Computed values

Crystal	Symmetry	Case	Functional	Remark	Volume [Å³/atom]	experimental value
FeCuGa2	P4/mmm, No. 123	+1.2% uniaxial strain along [001]	LDA	doubtful: it relaxed to a cell whose proportions differ from the given one's by over 8%	12	-
Ti3NbRu2	P4/mmm	-	PET-OMat-S (machine-learned potential)	-	16	-
VTiTaSi3	Imm2, No. 44	-	r2SCAN	-	16	-
NiCuGaAl	F-43m, No. 216	-	N12	-	12	-
1T-NbTe2	P-3m1	-1.6% uniaxial strain along [11-20]	PBEsol+D3(BJ)-ATM	-	24	unstrained NbTe2 (C2/m): volume = 26.20 Å³/atom (diffraction)
RuGeO4	Cmmm, No. 65	-	PBEsol	-	10	-
FeCo3Ru4Ni6	Pm, No. 6	-	SevenNet-l3i5 (machine-learned potential)	-	12	-
Sc3ZrIn2C2	P-3m1, No. 164	-	PET-OMAD-S (machine-learned potential)	-	18	-
CuNi3S4	P-43m, No. 215	-	LDA	-	15	-
RhCu5	P-3m1, No. 164	-	PBEsol	-	12	-
Cd5S2SeTe2	Cm, No. 8	-	r2SCAN	-	30	-
Y2AsSb	P3m1	-	MACE-MPA-0 (machine-learned potential)	-	28	-
MnZnCd2In3	C2/m, No. 12	-	r2SCAN+rVV10	-	22	-
In3GaS4	Cm, No. 8	-1% biaxial strain in the (100) plane	PET-OMat-S+D3(BJ) (machine-learned potential)	-	25	-
K2Mg2SbBi	P4mm, No. 99	-	PBEsol	-	32	-
LiVSe2	R3m	-	r2SCAN	-	17	-
C4N5S3	P-1, No. 2	at 2 GPa	HSE06+D3(BJ)	-	12	C4N5S3 (P-1) at ambient pressure: volume = 13.91 Å³/atom (293 K, diffraction)
tungsten diarsenide (WAs2)	Pa-3, No. 205	-	PBEsol	-	19	-
NaAu5Zn	I-4m2, No. 119	-	r2SCAN	-	18	-
Ba2YZrO6	C2/m, No. 12	+0.75% biaxial strain in the (010) plane	PBEsol	-	16	-
Ti3NbSi2	Cmme, No. 67	-	PBEsol	-	15	-
Ba2Sr4N3H3	C2/m, No. 12	+1.5% biaxial strain in the (010) plane	HSE03	-	21	-
VSnS2Se2	Pm	+1.5% biaxial strain in the (100) plane	rev-vdW-DF2	-	22	-
Nb5Al2C2N	R-3m, No. 166	-	PET-OMat-S (machine-learned potential)	-	14	-